* Au1 O2 Rh1 (R$\bar{3}$m): HSE06 theoretical minimum direct band gap 2.52 eV
* Na4 S1 Se4 W1 (Pna2$_1$): r²SCAN theoretical minimum direct band gap 1.33 eV
* Ga3 O4 (R$\bar{3}$m): r²SCAN enthalpy of formation -1.75 eV per atom
* Co3 Ni1 Y2 (R$\bar{3}$m), double counting: fixed, bands: r2scan, kelvin: 600: r²SCAN+DMFT at 600 K with a fixed double counting relative DMFT spectral weight of the magnetic ions at the poorer gap edge (taken as 0 for no gap or a gap set by a wide band) 0.00 %
* B3 S6 Sc1 (P$\bar{3}$1c): r²SCAN+rVV10 magnetic moment 0.00 μ_B/atom
* Au2 Ba1 S4 Si1 (C222$_1$): r²SCAN enthalpy of formation -1.00 eV per atom
* Ge1 Nb2 O5 (P$\bar{1}$): r²SCAN enthalpy of formation -2.24 eV per atom
* Lu2 O5 Ru1 (C2/m): r²SCAN (remark: the magnetic order is undecided) magnetic moment 0.12 μ_B/atom
* F1 Li1 Mn1 Mo1 O4 (Cc): HSE06 average altermagnetic spin splitting (HSE06) 0.114 eV
* alpha-MnMoO4-type CrVO4 (C2/m): r²SCAN+U mean atomic volume 11.8 A^3/atom [experiment: volume 11.66 Å³/atom (293 K, diffraction)]
* F6 Fe1 O6 Sc1 W2 (R3): r²SCAN+U+rVV10 D$_{calc}$ 5.33 g cm⁻³, decomposition energy ΔE$_d$ (compound minus competing phases) 38 meV/atom
* N5 Ta2 V1 (Pm): r²SCAN D$_{calc}$ 9.31 g cm⁻³, decomposition energy ΔE$_d$ (compound minus competing phases) 123 meV/atom, cohesion energy 6.63 eV per atom, Fermi-level density of states 0.25 per eV per atom